r²SCAN predicts that VP4 in C2/c has a distance from vanadium to the closest atom in its first coordination shell of 2.340 Å and a d_max from V to its first coordination shell of 2.422 Å.
TASK gives NbMoSe4 in P-3m1 a theoretical bandgap energy of 0.00 eV.
r²SCAN gives Li6LaSc in P4/mmm a ΔEf of 0.22 eV atom⁻¹.
vdW-DF-cx gives Sr3MoO6 in P21/c (P = 6 GPa) a theoretical Eg^dir of 2.516 eV.
WC predicts that Sr2SH2 in P-3m1 has an optical absorption threshold at 10 per micron of 3.131 eV, an optical reflectance for 589 nm light of 15.37 %, a RI at 589 nm of 2.289, an imaginary refractive index (589 nm) of 0.000, a RI at 193 nm of 2.013 and an imaginary refractive index (193 nm) of 1.509.
r²SCAN predicts that Ti6Cd2C in Fm-3m has a volume per atom of 16.4 Å³/atom.
r²SCAN gives Cr4Cu2CN in Pmm2 (+0.75% uniaxial strain along [001]) (remark: doubtful) a theoretical bandgap energy of 0.00 eV.
r²SCAN predicts that BaMgAg2As2O8 in P-3 has a volume per atom of 13.6 Å³/atom.
HSE06 gives SbBPAs in R3m a DOS within ~0.2 eV of EF of 0.189 states/eV per atom and an average Fermi velocity of 15.56 10⁵ m/s.
TM predicts that WSn2S5Se in Cm has a DOS within ~0.2 eV of EF of 0.246 states/eV per atom.
PBEsol predicts that Na2PbGe2Te4 in C2/m has a volume per atom of 28.9 Å³/atom.
BEEF-vdW predicts that ordered W0.5Mo0.5S1.25Te0.75 in P3m1 ([11-20] axis strained uniaxially by -2.4%) has a theoretical Eg^dir of 0.538 eV.
WC predicts that CdZn2Se3 in P3m1 has a theoretical Eg^dir of 0.667 eV.
PET-MAD-S 1.6+D3(BJ) (machine-learned potential) gives C16H10O4S10 in P-1 (at 2 GPa) (remark: without LO-TO splitting) a highest-frequency Γ mode without LO–TO splitting of 3205 1/cm.
PBEsol predicts that LaNbO4 in I41/amd (on the lattice of LuNbO4) has a theoretical Eg^dir of 4.408 eV. Measurements on unstrained LaNbO4 (monoclinic fergusonite, C2/c) find a band gap of 4.35 eV (powder, UV-vis diffuse reflectance).
PBEsol predicts that GeSnC in I-4m2 has a DOS within ~0.2 eV of EF of 0.317 states/eV per atom.
HSE06 gives ordered LaTa0.5Nb0.5O4 in C2 (+1.6% biaxial strain parallel to (100), zero out-of-plane strain) (remark: doubtful) an orientationally averaged effective hole mass (harmonic average) of 1.669 m₀.
r2SCAN+D3(BJ) predicts that C5H5Br2N in Pca21 (P = 1.5 GPa) has a theoretical bandgap energy of 2.67 eV.
optPBE-vdW predicts that Al5N2Sb3 in Cm has a DOS within ~0.2 eV of EF of 0.229 states/eV per atom.
PBEsol gives Cr3AlB4 in Pmmm a DOS within ~0.2 eV of EF of 0.481 states/eV per atom.
r²SCAN gives MnPt3 in P4/mmm a magnetic moment of 0.00 μB/atom. In experiments on MnPt3 (Cu3Au type, Pm-3m), the saturation moment per atom is 1.03 μB (77 K).
r²SCAN gives Ni2Pd4Cu3In3 in P3m1 (P = 6 GPa) a volume per atom of 14.2 Å³/atom.
PET-OMat-S (machine-learned potential) gives Ge2Si5 in R3m a ΔEf of 0.01 eV atom⁻¹.
PBEsol+U+SOC predicts that MnSnCl6 in P312 (remark: not the ground state) has a largest atomic spin magnetic moment of 4.580 μB and a largest orbital moment magnitude on any atom of 0.001 μB.